Simulation summary

| Crystal | Space group | Case | Functional | Remark | Result | measured |
|---|---|---|---|---|---|---|
| InGa7Te8 | P3m1 | - | PBE+D3(BJ) | - | E_f -0.30 eV/atom | - |
| trigonal Al1 Cu2 Ga1 O4 | P-3m1 | - | GW (G0W0@PBEsol) | - | computed smallest direct gap 3.255 eV | - |
| Pt8In2Te | P4/mmm | -4.5% biaxial strain in the (001) plane, other dimensions held | PBEsol | - | electronic DOS in a window of about ±0.4 eV centered on the Fermi energy 0.356 states/eV per atom; E_strained − E_unstrained 110.6 meV per atom; average in-plane normal stress (+ tensile, − compressive) -26.63 GPa | - |
| tetragonal Co1 Fe1 Pt6 | P4mm | - | PBEsol | - | mass per unit volume 18.79 g cm⁻³; mean NN distance 2.704 Å; unit cell dimension a 3.848 Å; lattice parameter c 7.674 Å; mean Fe-site bond distance (CN = 12) 2.721 Å | - |
| rhombohedral B1 O6 V1 Zn2 | R3 | - | PBEsol | - | harmonic mean of the directional hole effective masses 2.146 m₀ | - |
| B1 LiCl | - | +1% isotropic strain within the (001) plane | r2SCAN+D3(BJ) | - | computed band-gap energy 7.57 eV | unstrained LiCl (rock salt, Fm-3m): band gap 9.4 eV (mostly low-temperature values) |
| InGaSeTe | R3m | - | PBE+D3(BJ) | doubtful | C44 12.56 GPa; ν (Hill average) 0.243 | - |
| monoclinic Mn2 O8 Se2 Te1 | C2/c | - | r²SCAN | - | highest spin moment of any atom 4.550 μB | - |
| TaNbO5 | P1 | P1 order with 67% unlike pairs | PBEsol | - | E_f -2.83 eV/atom | - |
| hexagonal TaSi2 | - | - | PET-OMAD-S (machine-learned potential) | - | volume 14.3 A^3/atom | volume 14.47 Å³/atom (diffraction) |
| monoclinic Ge6 Nb5 Ta5 | Cm | - | PET-OMat-S (machine-learned potential) | - | volume 16.9 A^3/atom | - |
| orthorhombic Fe2 Rb1 S3 | Cmcm | uniaxially strained by +1.6% along [100], zero transverse strain | PBE | - | mean NN distance 2.366 Å; min. S–1NN distance 2.135 Å; maximum distance from S to its first-shell neighbors 2.192 Å | - |